Calculations on monoclinic Bi₂Sb₂Se₃Te₃ (space group Cm, #8) with PET-OMat-S+D3(BJ) (machine-learned potential) yield a volume per atom of 30.2 Å3/atom.

Calculations on rhombohedral Li₂TaNbO₆ (space group R3̄, #148) (-1.5% uniaxial strain along [11-20]) with PET-MAD-S 1.6 (machine-learned potential) yield a volume per atom of 10.5 Å3/atom.

Calculations on tetragonal ZrTi₃O₈ (space group P4̄m2, #115) (+1.5% uniaxial strain along [110]) with DFT (PBEsol) yield an average strain perpendicular to the loading direction of -0.619 %.

In the lab, unstrained SnO2 (P42/mnm) shows a highest zone-centre phonon of 781 cm⁻¹ (Raman). Calculations on rutile SnO2 (space group P42/mnm) (-1.2% biaxial strain in the (110) plane) with r2SCAN+D3(BJ) (remark: without LO-TO splitting) yield an ω_max(Γ) of 798 1/cm.

As measured, AuTeI (P21/c) has a volume of 32.36 Å³/atom (diffraction). Calculations on monoclinic AuTeI (space group P2₁/c, #14) with PBE+D3(BJ) yield a volume per atom of 31.8 Å3/atom.

Calculations on rutile VO2 (space group P42/mnm) (-0.5% biaxial strain in the (001) plane) with r2SCAN meta-GGA (remark: doubtful) yield a density of states within about 0.2 eV of the Fermi energy of 0.890 states/eV per atom, an energy difference ΔE with respect to the unstrained lattice of 0.742 meV/atom and a mean in-plane stress σ_∥ (positive = tensile) of -2.156 GPa.

With PET-OMat-S (machine-learned potential), we obtain for hexagonal TiCo₆Ge₄Si₂ (space group P6̄m2, #187) a lowest Γ-point phonon frequency excluding acoustic modes (imaginary reported as negative) of -79.78 1/cm.

Measurements on Th2SbN2 (I4/mmm) find a volume of 22.25 Å³/atom (diffraction). With r2SCAN meta-GGA, we obtain for tetragonal Th₂SbN₂ (space group I4/mmm, #139) a volume per atom of 22.8 Å3/atom.